{"compound": "BaNiCu", "space_group": "P-6m2", "system": "on the lattice of BaNiZn", "method": "r2SCAN+rVV10", "calculated band gap [eV]": 0.00}
{"compound": "MgV2S6", "space_group": "C2/m", "system": "-1.5% biaxial strain in the (001) plane", "method": "DFT (r2SCAN)", "lowest optical phonon at the zone centre (negative if imaginary) [cm⁻¹]": 87.84}
{"compound": "Ge2N2O", "space_group": "Imm2", "system": "+1.6% biaxial strain in the (001) plane, other dimensions held", "method": "hybrid DFT (HSE06)", "calculated band gap [eV]": 3.96}
{"compound": "orthorhombic strontium cadmium oxide Sr2CdO3", "space_group": "Imm2", "system": "+2.4% biaxial strain in the (001) plane, other dimensions held", "method": "DFT-PBEsol", "mean distance to the nearest neighbour [Å]": 2.396}
{"compound": "HfAl2", "space_group": "Cmmm", "method": "DFT (r2SCAN)", "lowest optical phonon at the zone centre (negative if imaginary) [cm⁻¹]": 135.2}
{"compound": "WMoN", "space_group": "Imma", "method": "DFT (r2SCAN)", "volume [Å³/atom]": 12.1}
{"compound": "ZnPdNiIn", "space_group": "F-43m", "method": "hybrid DFT (HSE06)", "bulk modulus [GPa]": 137}
{"compound": "NiAg8", "space_group": "I4/mmm", "method": "SOGGA", "volume [Å³/atom]": 15.7}
{"compound": "D022 TaAl3", "system": "+2% biaxial strain in the (001) plane", "method": "optB86b-vdW", "lowest optical phonon at the zone centre (negative if imaginary) [cm⁻¹]": 154.4}
{"compound": "MgZnAl", "space_group": "P-62m", "method": "hybrid DFT (HSE06)", "remark": "without LO-TO splitting", "highest zone-center phonon [cm-1]": 290}
{"compound": "rhombohedral intermetallic Ru2Pt3", "space_group": "R-3m", "method": "PBEsol+DMFT", "calculated band gap [eV]": 0.00}
{"compound": "BaGeS2", "space_group": "Pm", "method": "hybrid DFT (HSE06)", "volume [Å³/atom]": 26.3}
{"compound": "trigonal Bi4Sb2S3", "space_group": "P-3m1", "system": "+2.25% biaxial strain in the (0001) plane, other dimensions held", "method": "HSE06+D3", "calculated smallest direct gap [eV]": 0.929, "energy relative to the unstrained cell [meV/atom]": 10.27, "mean in-plane stress, positive in tension [GPa]": 2.480}
{"compound": "tetragonal intermetallic Ba2Y2LiAg3", "space_group": "I4mm", "system": "-1.5% uniaxial strain along [001]", "method": "MACE-MPA-0 (machine-learned potential)", "remark": "without LO-TO splitting", "highest zone-center phonon [cm-1]": 279}
{"compound": "cubic intermetallic ZrAuAl", "space_group": "F-43m", "method": "PET-MAD-S 1.6 (machine-learned potential)", "formation energy [eV/atom]": -0.60}
{"compound": "tetragonal scandium gallium aluminum nitride Sc2GaAlN4", "space_group": "P4/mmm", "system": "at 3 GPa", "method": "HSE12", "calculated band gap [eV]": 2.06}
{"compound": "tetragonal Ag4IClBr2", "space_group": "I-4", "method": "hybrid DFT (HSE06)", "volume [Å³/atom]": 31.4}
{"compound": "orthorhombic beryllium mercury zinc selenide BeHgZnSe3", "space_group": "Imm2", "method": "MS0", "volume [Å³/atom]": 22.6}
{"compound": "orthorhombic ordered In0.8Ga0.2Sb", "space_group": "Imm2", "method": "DFT (r2SCAN)", "longest distance from Sb to its first shell of neighbours [Å]": 2.840}
{"compound": "rhombohedral ordered PbS0.6Se0.4", "space_group": "R-3m", "system": "-4.5% uniaxial strain along [0001], other dimensions held", "method": "optB88-vdW", "energy relative to the unstrained cell [meV/atom]": 14.04, "uniaxial stress, positive in tension [GPa]": -3.478}
{"compound": "3R-MoSe2", "space_group": "R3m", "method": "r2SCAN0", "calculated band gap [eV]": 2.14, "experiment": "MoSe2 (3-layer polytype, R3m): optical gap = 1.51 eV (nanostructure, 2 layers, photoluminescence)"}
{"compound": "monoclinic Cs4Bi3SbN4", "space_group": "Cm", "method": "hybrid DFT (HSE06)", "remark": "doubtful: it relaxed to a cell whose proportions differ from the given one's by over 8%", "volume [Å³/atom]": 42.3}
{"compound": "rhombohedral AlBAsSb", "space_group": "R3m", "method": "SevenNet-0 (machine-learned potential)", "remark": "doubtful: it relaxed to a cell whose proportions differ from the given one's by over 8%", "shear modulus (Hill average) [GPa]": 17.47, "Young's modulus (Hill average) [GPa]": 48.40, "elastic constant C11 [GPa]": 89.19, "elastic constant C12 [GPa]": 45.10, "elastic constant C13 [GPa]": 79.73, "elastic constant C33 [GPa]": 122.5}
{"compound": "monoclinic scandium chromium indium sulfide Sc6Cr2InS3", "space_group": "C2/m", "method": "DFT-PBEsol", "remark": "not the ground state", "lowest optical phonon at the zone centre (negative if imaginary) [cm⁻¹]": 38.95}
{"compound": "trigonal scandium sulfide Sc2S", "space_group": "P-3m1", "method": "DFT (r2SCAN)", "resistivity times mean free path, ρλ (in the basal plane) [10⁻¹⁶ Ω m²]": 16.37, "resistivity times mean free path, ρλ (along c) [10⁻¹⁶ Ω m²]": 15.12}
{"compound": "rhombohedral magnesium aluminum selenide MgAl2Se4", "space_group": "R-3m", "method": "rev-vdW-DF2", "lowest optical phonon at the zone centre (negative if imaginary) [cm⁻¹]": 40.30, "mean lattice thermal conductivity at 300 K [W/(m K)]": 9.094, "lattice thermal conductivity across the c axis at 300 K [W/(m K)]": 12.96, "lattice thermal conductivity along the c axis at 300 K [W/(m K)]": 1.363, "mean lattice thermal conductivity at 300 K with a single isotope of each element [W/(m K)]": 9.634}
{"compound": "α-B", "space_group": "R-3m", "system": "+0.75% uniaxial strain along [11-20]", "method": "DFT-PBEsol", "static dielectric constant": 9.6, "experiment": "unstrained B (phase not stated): static permittivity = 12 (approximate)"}
{"compound": "tetragonal intermetallic Ca3Hg2Ga", "space_group": "P4/mmm", "method": "DFT-PBEsol", "bulk modulus [GPa]": 42}
{"compound": "hexagonal titanium aluminum carbide Ti5AlC2", "space_group": "P-6m2", "method": "PET-OMAD-S (machine-learned potential)", "remark": "without LO-TO splitting", "highest zone-center phonon [cm-1]": 650}
{"compound": "cubic francium barium strontium fluoride Fr2BaSrF6", "space_group": "Fm-3m", "method": "PET-MAD-S 1.6 (machine-learned potential)", "lowest optical phonon at the zone centre (negative if imaginary) [cm⁻¹]": -37.32}
{"compound": "alpha-Ti", "method": "PBEsol+SOC", "density of states within about 0.4 eV of the Fermi level [states/eV per atom]": 1.307}
{"compound": "monoclinic intermetallic Hf3Zn2CdGa6", "space_group": "C2/m", "method": "PET-OMat-S (machine-learned potential)", "formation energy [eV/atom]": -0.33}